Calculated properties

Q: What does PBE+D3 give for the (010) face of gallium sesquitelluride (Ga2Te3) [Cc] (film 12.9 angstroms in thickness)?
A: The calculated smallest direct gap is 0.946 eV.

Q: What does optB88-vdW give for SnGeSeTe [R3m]?
A: The calculated smallest direct gap is 0.464 eV.

Task: estimate the HSE result for a sheet of MgAl2H8 [P-3m1] (1 layer).
Answer: calculated smallest direct gap 6.164 eV

Q: What does HSE06@PBE give for a (11-20)-oriented film of ordered Mg0.5Zn0.5Se (roughly 8 Å in thickness, outermost Se sites occupied by O)?
A: The calculated smallest direct gap is 3.232 eV.

Q: What does GGA-PBE give for the (101) face of bismuth oxyselenide (Bi2O2Se) [I4/mmm] (film 7.5 angstroms in thickness)?
A: The calculated smallest direct gap is 1.876 eV.

In experiments on bulk InF3 (R-3c), the band gap is 8.2 eV.
Task: estimate the LDA result for the (11-20) face of indium trifluoride (InF3) [R-3c] (film 13.5 angstroms in thickness).
Answer: calculated smallest direct gap 2.483 eV

Task: estimate the HSE06@PBE result for Cd2P3Cl [C2/c].
Answer: calculated smallest direct gap 2.235 eV

Measurements on bulk SiO2 (P42/mnm) find an optical gap of 8.75 eV (single crystal, 290 K, optical absorption threshold).
Q: What does RPBE+D3 give for the (110) face of β-cristobalite silicon(IV) oxide [I-42d] (film 5.3 angstroms in thickness)?
A: The calculated smallest direct gap is 4.465 eV.

In experiments on bulk CuGaSe2 (chalcopyrite, I-42d), the band gap is 1.7 eV (direct).
Task: estimate the HSEsol result for the (110) face of chalcopyrite CGSe [I-42d] (film 8.0 angstroms in thickness).
Answer: calculated smallest direct gap 1.969 eV

As measured, bulk ZnSe (wurtzite, P63mc) has a band gap of 2.8 eV.
Q: What does GGA-PBEsol give for the (10-10) face of 2H-zinc monoselenide (film 6.9 angstroms in thickness)?
A: The calculated smallest direct gap is 1.852 eV.

In experiments on bulk MgO (Fm-3m), the band gap is 7.77 eV.
Q: What does HSE give for the (10-10) surface of h-MgO [P63/mmc] (15.2 Å film)?
A: The calculated smallest direct gap is 4.521 eV.

Q: What does MS2 give for the (010) face of Pb5SnSe6 [C2/m] (film 12.9 angstroms in thickness)?
A: The calculated smallest direct gap is 0.658 eV.

Task: estimate the HSE result for the (11-20) face of ordered AlP0.2As0.8 [R3m] (film 8.0 angstroms in thickness).
Answer: calculated smallest direct gap 2.166 eV

When bulk GeO2 (rutile, P42/mnm) is measured, the band gap is 4.68 eV (10 K, optical absorption).
Task: estimate the PBE+D3 result for the (100) face of alpha-PbO2-type germanium(IV) oxide (film 4.4 angstroms in thickness).
Answer: calculated smallest direct gap 2.048 eV

Task: estimate the HSE result for the (11-20) surface of HgZnTe2 [R3m] (8.9 Å film).
Answer: calculated smallest direct gap 1.829 eV

Q: What does r²SCAN give for the (010) surface of TiSnO4 [Cmmm] (13.3 Å film)?
A: The calculated smallest direct gap is 2.325 eV.

Experimentally, bulk RuP4 (h, triclinic, P-1) has a band gap of 0.64 eV (powder, 400 to 550 K, thermal gap, twice the resistivity activation energy, resistivity vs temperature).
Task: estimate the LDA result for the (001) surface of beta-RuP4 [P-1] (11.7 Å film).
Answer: calculated smallest direct gap 0.265 eV

In the lab, WSSe (alloy, P63/mmc) shows an optical gap of 1.77 eV (1 layer, micro-photoluminescence peak).
Task: estimate the WC result for 2H-WSSe [P63mc].
Answer: calculated smallest direct gap 1.641 eV

Experimentally, MgZn2O3 (alloy, P63mc) has a band gap of 3.99 eV (film, optical transmission).
Task: estimate the HSE06@PBE result for the (010) face of MgZn2O3 [Imm2] (film 4.9 angstroms in thickness).
Answer: calculated smallest direct gap 3.864 eV

In the lab, bulk GaS (P63/mmc) shows a smallest direct gap of 2.83 eV (single crystal, 298 K, E0 reflection peak at zone centre, possibly excitonic, same for both polarizations).
Task: estimate the LDA result for a nanosheet of gallium monosulfide (GaS) [P63mc] (2 layers thick).
Answer: calculated smallest direct gap 2.234 eV

Task: estimate the HSE06@PBE result for a nanosheet of β-H2CdO2 (number of layers: 1).
Answer: calculated smallest direct gap 3.885 eV

Task: estimate the GGA-PBE result for a nanosheet of platinum disulphide (PtS2) [P-3m1] (3 layers thick).
Answer: calculated smallest direct gap 1.108 eV

When bulk Ag2O (Pn-3m) is measured, the band gap is 1.2 eV (approximate value).
Task: estimate the HSE result for the (111) face of cubic disilver oxide [Pn-3m] (film 10.9 angstroms in thickness).
Answer: calculated smallest direct gap 1.451 eV

Q: What does HSEsol give for the (010) face of SnGe2Se3 [Cm] (film 8.0 angstroms in thickness)?
A: The calculated smallest direct gap is 1.342 eV.